{"compound": "NaMoSO", "space_group": "R3m", "system": "under biaxial strain of -1% in the (0001) plane", "method": "r2SCAN", "lattice parameter a [Å]": 3.070, "unit cell dimension c [Å]": 19.79, "volumetric mass density [g/cm³]": 5.152, "nearest-neighbor distance averaged over all atoms [Å]": 2.273, "distance from molybdenum to the closest atom in its first coordination shell [Å]": 2.223, "distance from Mo to its farthest first-shell neighbor [Å]": 2.376}
{"compound": "FeZn₃Ge₂O₈", "space_group": "P2₁/c", "method": "r2SCAN", "largest on-site spin moment [μ_B]": 3.660}
{"compound": "PdS", "space_group": "P42/mmc", "method": "r2SCAN", "elastic modulus C44 [GPa]": 12.95, "Poisson's ratio from the Hill-averaged bulk and shear moduli": 0.408, "polycrystalline longitudinal sound velocity [km s⁻¹]": 4.754, "aggregate shear-wave velocity VS [km s⁻¹]": 1.878, "θD^el [K]": 237.9}
{"compound": "Cu₂GaAlO₄", "space_group": "P-3m1", "system": "under biaxial strain of +2% in the (0001) plane", "method": "MACE-MPA-0 (machine-learned potential)", "remark": "without LO-TO splitting", "highest phonon wavenumber at q = 0 (without LO–TO splitting) [cm^-1]": 714}
{"compound": "Mg₂GeSnN₄", "space_group": "Pc", "system": "under biaxial strain of +2% in the (001) plane", "method": "PBE", "calculated direct band gap [eV]": 1.486}
{"compound": "MgS", "space_group": "F-43m", "system": "-0.75% uniaxial strain along [111]", "method": "r2SCAN", "volume [A^3/atom]": 23, "experimental value": "unstrained MgS (Fm-3m): volume = 17.61 Å³/atom (diffraction)"}
{"compound": "Ca2TiMnO6", "space_group": "P4/mmm", "method": "PBE", "remark": "not the ground state; doubtful", "average DOS within approximately ±0.2 eV of the Fermi level [states/eV per atom]": 0.048, "spin polarisation in the vicinity of the Fermi level [%]": 95.54}
{"compound": "hafnium mononitride", "space_group": "P6₃/mmc", "method": "SevenNet-0 (machine-learned potential)", "θD^el [K]": 414.1, "experimental value": "HfN (Fm-3m): Debye temperature = 421 K (calorimetric)"}
{"compound": "W₂GeSi₃", "space_group": "Amm2", "system": "under biaxial strain of -3% in the (100) plane", "method": "PBE", "strain energy [meV/atom]": 46.03, "half-trace of the in-plane stress tensor (compression negative) [GPa]": -18.91}
{"compound": "AuAg2In2", "space_group": "Aea2", "method": "PBEsol", "formation energy [eV per atom]": 0.0}
{"compound": "TaSiC₂", "space_group": "P3m1", "method": "PBE", "remark": "doubtful: it includes the strain energy of another functional's geometry", "formation energy [eV per atom]": 0.1}
{"compound": "CdSn₂ZnO₄", "space_group": "P4mm", "method": "PBE+D3(BJ)", "calculated E_gap [eV]": 0.6}